compound & space group & case & functional & remark & result & lab value \\
\hline
Co$_{2}$NiPt & P4/mmm & - & PBEsol+SOC & - & DOS within ~0.2 eV of E$_{F}$ 1.054 states/eV per atom; largest on-site spin moment 1.737 Bohr magnetons; magnitude of the largest atomic orbital magnetic moment 0.094 Bohr magnetons & - \\
MnPd$_{3}$Zn$_{4}$ & P4/mmm & - & MACE-MPA-0 (machine-learned potential) & - & C11 116.7 GPa; C12 119.3 GPa; C13 112.5 GPa; C33 135.5 GPa; C44 76.74 GPa & - \\
ZrSe$_{3}$ (zirconium triselenide) & Cmcm & at 4.5 GPa & rev-vdW-DF2 & - & DOS within ~0.2 eV of E$_{F}$ 0.265 states/eV per atom & - \\
A15 V3Sn & Pm-3n & - & r²SCAN & - & atomic volume 15.0 Å³ per atom & volume = 15.23 Å³/atom (diffraction) \\
As$_{4}$Ga$_{2}$Sr$_{3}$ & C2/c & - & r²SCAN & - & hole eff. mass (directional harmonic avg.) 0.267 m_0 & - \\
SSeSi & Pmm2 & - & rev-vdW-DF2 & doubtful: it relaxed to a cell whose proportions differ from the given one's by over 8% & atomic volume 22.9 Å³ per atom & - \\
HfO$_{4}$V & I$\bar{4}$m2 & in the unit cell of HfSnO$_{4}$ & r²SCAN & - & DOS within ~0.2 eV of E$_{F}$ 0.663 states/eV per atom; spin polarisation near the Fermi level 100 %; largest on-site spin moment 1.166 Bohr magnetons & - \\
O$_{6}$Pb$_{2}$SnZr & Pmm2 & - & HISS & - & conduction-band effective mass 0.35 m_0 & - \\
Ag$_{2}$BeS$_{4}$Sn & I$\bar{4}$2m & - & GGA-PBEsol & doubtful: the gap is so narrow that the bands may be inverted & conduction-band effective mass 0.09 m_0 & - \\
Heusler Au$_{2}$CeIn & - & - & AM05 & - & ΔE$_{f}$ -0.60 eV per atom & - \\
Au$_{8}$Cu$_{2}$Mn & C2/m & -0.75% (100) biaxial strain & GGA-PBEsol & - & atomic volume 15.8 Å³ per atom & - \\
CuPd$_{2}$Pt$_{3}$ & P$\bar{3}$m1 & at 3 GPa & EAM (force field) & - & atomic volume 14.0 Å³ per atom & - \\
AgBaHfNaS$_{4}$ & I$\bar{4}$ & - & r²SCAN & - & atomic volume 26.0 Å³ per atom & - \\
AlAu$_{2}$Ti & P4/mmm & - & WC & - & calculated energy gap 0.00 eV & - \\
MoN$_{2}$Ti & P4/mmm & - & GGA-PBEsol & - & atomic volume 9.6 Å³ per atom & - \\
MgGeO$_{3}$ (magnesium metagermanate) & R3 & -1.2% (0001) biaxial strain & HSE & - & length of lattice vector a 4.916 Å; c-axis length 26.68 Å; density ρ 5.172 g cm⁻³; average nearest-neighbor distance ⟨d$_{NN}$⟩ 1.892 Å; shortest bond length from O to its first coordination sphere 1.849 Å; largest O–ligand distance in the first coordination shell 2.152 Å & unstrained MgGeO3 (ilmenite, R-3): density = 4.97 g/cm³ \\